Computed values

Within HSE, MnPd3Pt2 (space group C2) (remark: not the ground state) is found to have an average volume per atom of 15.1 Å3/atom.
InGa$_{3}$Te$_{2}$Se$_{2}$ (space group Cm, no. 8) was studied in HSE06+D3, where its average volume per atom equals 29.1 Å3/atom.
Ag$_{2}$AlGaSTe$_{3}$ (space group P1, no. 1) was studied in PET-OMAD-S (machine-learned potential), where its average volume per atom equals 27.4 Å3/atom.
Within r²SCAN, MgTiTa (space group P4/nmm, no. 129) is found to have an average volume per atom of 19.2 Å3/atom.
Within PET-OMAD-S (machine-learned potential), Au$_{8}$Sn (space group I4/mmm, no. 139) is found to have an average volume per atom of 17.6 Å3/atom.
CuAgZnZrSe$_{4}$ (space group C2, no. 5) was studied in GGA-PBEsol, where its average volume per atom equals 23.9 Å3/atom.
Within PET-OMat-S (machine-learned potential), Pt$_{6}$Ni$_{5}$Al (space group C2/m, no. 12) is found to have an average volume per atom of 13.5 Å3/atom.
YSc$_{2}$S$_{3}$ (space group P$\bar{3}$m1, no. 164) was studied in MACE-MPA-0 (machine-learned potential), where its average volume per atom equals 18.8 Å3/atom.
AlTe (space group Fm-3m) was studied in r2SCAN-L, where its average volume per atom equals 24.8 Å3/atom.
Within GGA-PBEsol, Co3Cu4Ni (space group Pm) is found to have an average volume per atom of 10.9 Å3/atom.
Within GGA-PBEsol, MgIn$_{6}$Sn$_{2}$ (space group P$\bar{3}$m1, no. 164) is found to have an average volume per atom of 25.4 Å3/atom.
Within PET-MAD-S 1.6 (machine-learned potential), LiBaAlF$_{6}$ (space group P312, no. 149) is found to have an average volume per atom of 14.0 Å3/atom. In the lab, LiBaAlF6 (P21/c) shows a volume of 12.84 Å³/atom (296 K, diffraction).
Ti3Pt2PdZn2Al (space group Amm2) was studied in r²SCAN, where its average volume per atom equals 15.0 Å3/atom.
Within r2SCAN+D3(BJ), La$_{4}$Ga$_{2}$Al (space group R$\bar{3}$m, no. 166) is found to have an average volume per atom of 28.9 Å3/atom.
Within PET-OMAD-S+D3(BJ) (machine-learned potential), Sb$_{4}$Te$_{4}$Se$_{3}$S (space group P1, no. 1) is found to have an average volume per atom of 26.2 Å3/atom.
Within r2SCAN+rVV10, Pb$_{3}$CdS$_{2}$Se$_{2}$ (space group R$\bar{3}$m, no. 166) is found to have an average volume per atom of 25.8 Å3/atom.